First-principles data

At the PBE level, LiZrNbCo (Pmm2) shows a lowest optical phonon at the zone centre (negative if imaginary) of -35.92 cm⁻¹.
At the LDA level, a two-dimensional crystal of germanium monoxide shows a lowest optical phonon at the zone centre (negative if imaginary) of 128.3 cm⁻¹.
At the GFN1-xTB (tight binding) level, SiSn (Pmma) (-3.6% biaxial strain in the (100) plane, other dimensions held) shows a lowest optical phonon at the zone centre (negative if imaginary) of -79.76 cm⁻¹.
At the r2SCAN level, defect chalcopyrite zinc indium selenide ((001) plane strained biaxially by +2.25%) shows a lowest optical phonon at the zone centre (negative if imaginary) of 68.45 cm⁻¹, a mean electronic relative permittivity of 6.674 and a long-wavelength refractive index (mean over directions) of 2.583. When ZnIn2Se4 (I-4) is measured, the electronic permittivity is 6.84 (film, nanostructure, transmittance and reflectance).